Computed values

formula  space group  system  theory  remark  result  expt.
Ba2P2Pb  Cmc2_1, #36  -  PBEsol  doubtful: the gap is so narrow that the bands may be inverted  reciprocal of the direction-averaged inverse hole effective mass 0.264 m_0  -
AgAl3Cu  Cm, #8  +1.6% axial strain in the [100] direction  RPBE+D3  -  N(E) within ~0.2 eV of E_F 0.326 states/eV per atom  -
NaFeO2  C2/m  +1.5% biaxial strain in the (001) plane, other dimensions held  PBE  -  mean nearest-neighbor separation 2.147 Å; shortest bond length from O to its first coordination sphere 2.059 Å; maximum distance from O to its first-shell neighbors 2.126 Å  -
ordered Cd0.5Zn0.5Se  P3m1, #156  -  PBE  -  average volume per atom 26.5 A^3/atom  -
CoCrI2S2  -  2D sheet, same cell size and shape as CoCrS2Br2  PBEsol  -  net magnetization 0.48 Bohr magnetons per atom  -
Zn3SeTe2  I-4m2  -  Stillinger-Weber (force field)  -  bulk modulus B 67 GPa  -
TaO2Cl  P4/mmm  -  r2SCAN  -  average volume per atom 18.5 A^3/atom  -
O2Ti  P4_2/mnm, #136  same cell size and shape as SnO2  PBEsol  without LO-TO splitting  highest Γ-point phonon frequency 621 1/cm  unstrained O2Ti (rutile, P42/mnm): highest zone-centre phonon = 826 cm⁻¹ (single crystal, B2g mode)
ordered Zr0.5Ti0.5GeSi  F222, #22  -  PBEsol  -  average volume per atom 15.9 A^3/atom  -
GaP  R-3m, #166  -  HSEsol  -  calculated band gap E_g 1.42 eV  GaP (phase not stated): band gap = 2.24 eV (indirect, approximate)
CaCd2  P6/mmm  -  MACE-MPA-0 (machine-learned potential)  -  average volume per atom 26.8 A^3/atom  -
VAsF  Cmmm  -  r2SCAN+D3(BJ)  not the ground state  N(E) within ~0.2 eV of E_F 0.484 states/eV per atom; spin polarization around the Fermi energy 13.38 %; maximum site-projected spin moment 1.854 μ_B  -
NiO4Y2  I4/mmm, #139  -  r2SCAN  -  net magnetization 0.28 Bohr magnetons per atom  -
In2Al2AsSb3  R3m  -  PET-OMAD-S (machine-learned potential)  -  average volume per atom 30.1 A^3/atom  -
CdCuO4Sn2  Amm2, #38  -  HSE06  -  maximum site-projected spin moment 0.690 μ_B  -
ordered Si0.5Ge0.5  I-4m2, #119  -  LDA  without LO-TO splitting  highest Γ-point phonon frequency 252 1/cm  Si0.5Ge0.5 (diamond-type random alloy, Fd-3m): highest zone-centre phonon = 490 cm⁻¹ (film, 300 K, Raman scattering)
AgTlI2  I4/mcm  -0.5% biaxial strain in the (001) plane  HSE06@PBE  -  calculated E_g (direct) 1.847 eV  -
Ag2NiRu  P4/mmm, #123  -  PET-OMat-S (machine-learned potential)  -  bulk modulus B 132 GPa  -
AuBr  -  2D sheet, uniaxial strain ε_yy = +3%, y in-plane and ⊥ shortest lattice vector  HSEsol  -  E_vac − E_VBM 6.07 eV  -
As3GaIn2  Cmc2_1, #36  -  PET-OMat-S+D3(BJ) (machine-learned potential)  -  ΔE_f -0.20 eV atom⁻¹  -
rock-salt EuS  Fm-3m  +0.8% uniaxial strain along [111]  PBEsol  -  net magnetization 3.48 Bohr magnetons per atom  unstrained EuS (rock-salt, Fm-3m): saturation moment per atom = 3.44 μB
ThNi2  P6/mmm  -  PBEsol  -  ΔE_f -0.41 eV atom⁻¹  -
Hg2Se5TeZn4  P3m1, #156  -  r2SCAN  -  ΔE_f -0.56 eV atom⁻¹  -
cubic perovskite CaF3K  -  -  RPBE  -  average volume per atom 18.8 A^3/atom  -
Zr2HfS6  P-3m1  -  revPBE  -  calculated band gap E_g 0.00 eV  -
HfMoN2  C2/m, #12  -  PET-OMAD-S (machine-learned potential)  -  average volume per atom 10.8 A^3/atom  -
Au  I4/mmm  -  PBE  -  stiffness matrix element C33 154.0 GPa; stiffness matrix element C44 29.74 GPa; shear sound speed (polycrystalline) 1.004 km/s; Θ_D (elastic) 129.8 K  Au (Fm-3m): transverse speed of sound = 1.19 km/s (polycrystal), Debye temperature = 164 K (calorimetric)
CoFe  C2/m, #12  +1.5% axial strain in the [010] direction  SevenNet-0 (machine-learned potential)  -  strain energy per atom 0.849 meV per atom; uniaxial stress σ (positive in tension) 1.749 GPa  -
ordered Cd0.25Hg0.75Se  P-43m, #215  -  PET-MAD-S 1.6 (machine-learned potential)  -  softest optical mode frequency at q = 0 (negative if unstable) 12.68 1/cm  -
Si2GeO6  C222  +1% biaxial strain in the (001) plane  PBE  doubtful  reciprocal of the direction-averaged inverse hole effective mass 2.852 m_0  -
BaNb4O16V2  Amm2, #38  -  PBE+U  -  average volume per atom 13.3 A^3/atom  -
ordered Si0.5Ge0.25Sn0.25  P3m1, #156  -0.75% axial strain in the [1-100] direction  PBEsol  -  softest optical mode frequency at q = 0 (negative if unstable) 57.12 1/cm  -